First-principles data

Sr3Si2Sb4 (space group No. 15)
functional: r2SCAN
calculated maximum bandgap in the neighbourhood of the Fermi energy: 0.776 eV
calculated E_LUMO − E_HOMO: 0.776 eV

TaGaCd2P4 (space group No. 25)
functional: PBEsol
lattice parameter a: 3.940 Å
lattice constant b: 8.010 Å
lattice parameter c: 5.818 Å

sodium bismuth disulfide (space group No. 166)
functional: r2SCAN
calculated E_gap: 1.85 eV
experiment: NaBiS2 (alloy, Fm-3m): band gap 1.4 eV (nanostructure, optical absorption)

ZrHfGe2S2 (space group No. 99), point defect Vac_Zr^{0}, supercell size: 24 atoms
functional: PBE
electronic density of states near the Fermi level (within about 0.4 eV): 0.220 states/eV per atom

Ga3AlP2As2 (space group Cm), (010) surface, 5.9 Å film
functional: PBEsol
mean NN distance: 2.370 Å
geometric slab thickness excluding atomic radii: 4.481 Å
shortest interatomic distance d_min: 2.323 Å

LiAlBr4 (space group Cmmm), (100) surface, 4.2 Å film
functional: PBEsol
surface energy per unit area: 0.79 J/m2

AlRuNb4C2 (space group No. 164), point defect B_C (site 1 of 3), 25% B doping
functional: r2SCAN
remark: doubtful: the average over energy may be far from the value at the Fermi level itself, and can even change the other way
electronic density of states near the Fermi level (within about 0.4 eV): 0.467 states/eV per atom

RuNiCo2Si8 (space group No. 123)
functional: GFN1-xTB (tight binding)
remark: doubtful: it relaxed to a cell whose proportions differ from the given one's by over 8%
bulk modulus K: 131 GPa

magnesium monoxide, (110) slab, around 12 angstroms thick, outermost magnesium swapped out for zinc
functional: HSE06@PBE
calculated E_gap: 2.94 eV

W2NbTaSi8(010) slab (space group No. 35), film thickness 12.0 Å
functional: PBEsol
electronic density of states near the Fermi level (within about 0.2 eV): 0.464 states/eV per atom

L11 NiCu(11-20) slab, film thickness 8.7 Å
functional: r2SCAN
electronic density of states near the Fermi level (within about 0.2 eV): 1.038 states/eV per atom

GaInCuLiO4 (space group No. 156)
functional: PBE
remark: doubtful: the cell and its end members may not have kept one structure
mixing enthalpy with respect to P-3m1 Cu2InGaO4 and P-3m1 Li2InGaO4: -0.270 meV/atom

Sn2Ge2SSe3 (space group No. 6)
functional: LDA
m_e*: 0.28 m₀

BiScInSbTe6, sheet
functional: r2SCAN
calculated E_gap: 0.40 eV

AlAg (space group No. 187), at a (0001) biaxial strain of +0.8%
functional: PBEsol
remark: doubtful
electronic density of states near the Fermi level (within about 0.4 eV): 0.252 states/eV per atom

ilmenite-type zinc metatitanate(0001) slab (space group No. 148), film thickness 9.2 Å
functional: PBEsol
CBM depth below vacuum: 3.30 eV

Al8MoTi3 (space group No. 38), point defect C_i^{0}, supercell size: 36 atoms
functional: optB88-vdW
electronic density of states near the Fermi level (within about 0.4 eV): 0.561 states/eV per atom

Al2Ga3InN6 (space group No. 156), point defect C_N (site 4 of 6), 16.7% C doping
functional: PBE
lattice parameter a: 3.225 Å
lattice parameter c: 16.25 Å
mean distance between the dopant and its 4 nearest neighbours: 2.130 Å
relative change in volume per atom: 1.220 %

Mn3Fe3Sb2P (space group P-6)
functional: r2SCAN
electronic density of states near the Fermi level (within about 0.4 eV): 0.549 states/eV per atom
spin polarisation of the electronic states near the Fermi level: -12.43 %
maximum site-projected spin moment: 3.452 Bohr magnetons

rock-salt zirconium(III) nitride(001) slab, film thickness 18.2 Å
functional: PET-OMat-S (machine-learned potential)
surface energy per unit area: 1.18 J/m2

Janus PtSSe, atomically thin sheet, 1 ML
functional: LDA
remark: doubtful: it includes the strain energy of another functional's geometry
formation energy per atom: -0.37 eV/atom

SnSi3 (space group P3m1)
functional: WC
average volume per atom: 23.7 Å³ per atom

Si6CGe5 (space group Cm), Sn substituting for Si (site 3 of 6), 1 in 18
functional: LDA
electronic density of states near the Fermi level (within about 0.4 eV): 0.103 states/eV per atom

ZrHf3C2Si2 (space group No. 6)
functional: PBE
calculated E_gap: 0.00 eV